DFT results

Formula, Space group, System, Functional, Remark, Result, observed
wurtzite AlSb, P63mc, "(11-20) surface plane, 8.7 Å film", HSE06@PBE, -, calculated energy gap 1.86 eV, "bulk AlSb (sphalerite, F-43m): band gap 1.58 eV (300 K, indirect)"
ZnS, P42/mnm, "neutral zinc vacancy, 32-atom cell", revPBE, "doubtful: the moment doesn't fit the electron count, so bands are partly filled on this k-mesh", net spin magnetization integrated over the cell 1.083 μB; maximum site-projected spin moment 0.176 μB, -
HfZrP2Cl2, Pm, "nanosheet, 2 layers", DFT-LDA, doubtful, E_vac − E_CBM 5.50 eV, -
Nb2AsP, Pc, "(010) surface plane, 9.6 Å film", GGA-PBEsol, -, WF 3.94 eV, -
CaCuP, P63/mmc, "germanium-on-phosphorus substitution, 1 in 8", PET-OMAD-S (machine-learned potential), -, ΔE_sub 1.50 eV, -
TaW2C3, P-6m2, "(11-20) surface, 4.4 Å film", GGA-PBEsol, -, WF 4.44 eV, -
NaAgCo2O4, C2/m, -, GGA-PBEsol, -, shortest interatomic distance d_min 1.917 Å, -
CoNiSi4, P4/mmm, "platinum-on-nickel substitution, 1 in 4", AM05, doubtful: it includes the strain energy of another functional's geometry, ΔE_sub 0.41 eV, -
BiNbC2, R3m, "nanosheet, 1 layer", HSE06@PBE, doubtful, E_vac − E_CBM 4.58 eV, -
PtCu, P-6m2, "(11-20) surface plane, 4.1 Å film", GGA-PBE, -, surface energy 1.86 J/m2, -
Ti3VO8, C2/m, -, PW91, -, maximum site-projected spin moment 0.814 μB, -
La2BiAlO6, R-3, -, GGA-PBE, -, elastic stiffness c33 188.9 GPa; elastic stiffness c44 32.16 GPa; Poisson's ratio (Voigt–Reuss–Hill average) 0.337; polycrystalline longitudinal sound velocity 4.983 km s⁻¹; polycrystalline shear wave velocity 2.471 km s⁻¹; θD from elastic constants 341.4 K, -
SrPtAs, P63/mmc, "(11-20) surface plane, 6.4 Å film", GGA-PBE, -, average nearest-neighbour interatomic distance 2.691 Å; film thickness (nucleus to nucleus) 4.458 Å; shortest interatomic distance d_min 2.403 Å, -
YSc5N6, P2/m, -, r²SCAN, -, mean atomic volume 12.0 Å³ per atom, -
6H-SiC, P63mc, "N substituting for C (site 2 of 3), 1 in 24", WC, -, calculated largest spacing between adjacent energy levels near the Fermi level 1.260 eV; calculated HOMO-LUMO gap 0.000 eV, "undoped SiC (6H, P63mc): band gap 3.02 eV"
Sr2Pt2Cd, Immm, "(100) surface plane, 4.5 Å film", GGA-PBEsol, -, surface energy 0.77 J/m2, -
TaSTe, I-4m2, "neutral S vacancy, 24-atom cell, from the pure elements", DFT-LDA, doubtful: it includes the strain energy of another functional's geometry, formation energy E_f 4.42 eV, -
AsP, -, "(11-20)-oriented film, about 9 Å thick", HSE, -, calculated energy gap 0.57 eV, -
cation-ordered wurtzite Zn3WN4, -, -, HSE06@PBE, -, calculated energy gap 3.87 eV, "band gap 4.0 eV (powder, diffuse reflectance)"
Cd3ZnSe4, P3m1, "silver-on-cadmium substitution (site 1 of 3), 1 in 12", GGA-PBE, doubtful: it includes the strain energy of another functional's geometry, ΔE_sub 1.62 eV, -
Co2Ni2Si7Ge, Fmm2, "neutral boron interstitial defect, 24-atom cell, from the pure elements", SevenNet-0 (machine-learned potential), -, formation energy E_f 1.60 eV, -
trigonal Te, -, "(10-11) surface plane, 12.6 Å film", GGA-PBE, "doubtful: the cells may differ in a second way, such as a distortion that only some of them made, so their differences needn't come from the stated change", WF 4.61 eV, Te (P3121): work function 4.95 eV
HfSi, P63/mmc, -, PW91, -, E_f -0.46 eV/atom, HfSi (Pnma): formation enthalpy -0.737 eV/atom (298 K)
HfTi3Si8, C2, "arsenic-on-silicon substitution (next to 2 Si and 4 Ti), 1 in 24", MS2, -, D(E) averaged from about 0.4 eV below to about 0.4 eV above EF 0.318 states/eV per atom, -